Simulation summary

| Formula | Symmetry | Case | Theory | Remark | Result | measured |
|---|---|---|---|---|---|---|
| MgInAlO4 | R3m | +2% uniaxial strain along [0001] | DFT-HSE06 | - | theoretical minimum direct energy gap 4.461 eV | - |
| Sc3Zr2TiCo6 | Cmmm | (001)-plane biaxial strain: -2.4% | PET-OMat-S (machine-learned potential) | without LO-TO splitting | maximum zone-center phonon frequency (no LO-TO splitting) 270 1/cm | - |
| BSb | P4_2/mnm | - | DFT-HSE06 | - | theoretical energy gap 1.13 eV | - |
| α-SnS | - | (001)-plane biaxial strain: -2.25% | PET-OMat-S (machine-learned potential) | - | strain-induced change in total energy 2.114 meV atom⁻¹; ⟨σ_∥⟩ (tension positive) -0.608 GPa | - |
| beta-GaTe | - | [11-20], [1-100] shear strain component = +5.4% | HSE06+D3(BJ) | - | theoretical minimum direct energy gap 1.453 eV; strain-induced change in total energy 8.627 meV atom⁻¹; shear stress τ 1.818 GPa | GaTe (P63/mmc): smallest direct gap = 1.45 eV (film, optical transmission) |
| BaCuZnIn | R3m | - | TM | - | average DOS within approximately ±0.2 eV of the Fermi level 0.628 states/eV per atom; Fermi-surface average of v_F 4.375 10⁵ m/s | - |
| KLi2P | Pmmn | - | DFT-HSE06 | doubtful | harmonic mean of the directional hole effective masses 0.533 mₑ | - |
| SrMg2Bi2 | I4/mmm | (001)-plane biaxial strain: -1% | DFT-HSE06 | without LO-TO splitting | maximum zone-center phonon frequency (no LO-TO splitting) 255 1/cm | - |
| ordered LaSn0.25Ge0.75 | Cm | (010)-plane biaxial strain: -2% | HSE12s | - | atomic volume 27.6 Å3/atom | - |
| SrCdZn2Sn | Imm2 | - | DFT-PBEsol | - | formation enthalpy -0.29 eV/atom | - |
| ordered In0.4Ga0.2Al0.4Sb | R3m | 2 GPa | r²SCAN+D3(BJ)-ATM | - | theoretical minimum direct energy gap 0.350 eV | - |
| ordered In0.25Ga0.25Al0.5Sb | P-4m2 | - | DFT (LDA) | doubtful: it includes the strain energy of another functional's geometry | formation enthalpy -0.12 eV/atom | - |
| LiSbS2 | Pnma | - | rVV10 | doubtful | harmonic mean of the directional hole effective masses 1.066 mₑ | - |
| ordered Hg0.25Cd0.75S0.25Te0.75 | P3m1 | - | MACE-MPA-0 (machine-learned potential) | - | atomic volume 34.2 Å3/atom | - |
| monoclinic Y2O3 | - | - | HSE06+BSE | - | E_b^exc of the direct-exciton ground state 0.614 eV; refractive index at 589 nm including excitonic effects 2.076 | refractive index = 1.97 (B, at 589 nm) |
| Sr2CdO3 | I4/mmm | - | MACE-MPA-0 (machine-learned potential) | - | formation enthalpy -2.28 eV/atom | - |